DFT results

| compound | symmetry | case | functional | remark | result | measured |
|---|---|---|---|---|---|---|
| Bi2 Ge1 Sn1 Te5 | R3m, rhombohedral | +2.4% [1-100] uniaxial strain, lateral dimensions fixed | rVV10 | without LO-TO splitting | ω_max(Γ) 156 1/cm | - |
| Se2 Ta1 | R-3m, rhombohedral | under biaxial strain of +3% in the (0001) plane | optB88-vdW | - | mean atomic volume 24 Å^3/atom | unstrained Se2 Ta1 (P63/mmc): volume 21.67 Å³/atom (diffraction) |
| B1 TaC | - | - | r²SCAN | - | electronic density of states near the Fermi level (within about 0.4 eV) 0.302 states/eV per atom | - |
| Cd3SbBr3 | Pm | - | evGW@r2SCAN | - | calculated energy gap 1.6 eV | - |
| Bi2 Cu1 F8 | C2/m, monoclinic | - | HSE06 | - | lowest q = 0 optical phonon frequency ν_opt (minus sign if imaginary) 37.24 1/cm | - |
| ordered Mg0.2Hg0.8Se0.8Te0.2 | I-4m2, tetragonal | under biaxial strain of +3.6% in the (001) plane | PBEsol | - | lowest q = 0 optical phonon frequency ν_opt (minus sign if imaginary) 18.44 1/cm | - |
| Mg2 Pb1 S3 | P-3m1, trigonal | under biaxial strain of -1% in the (0001) plane | M05 | - | calculated lowest direct band-gap energy E_dir 3.516 eV | - |
| Ge1 Ni4 Y1 | Cmmm, orthorhombic | - | OFR2 | - | mean atomic volume 14 Å^3/atom | - |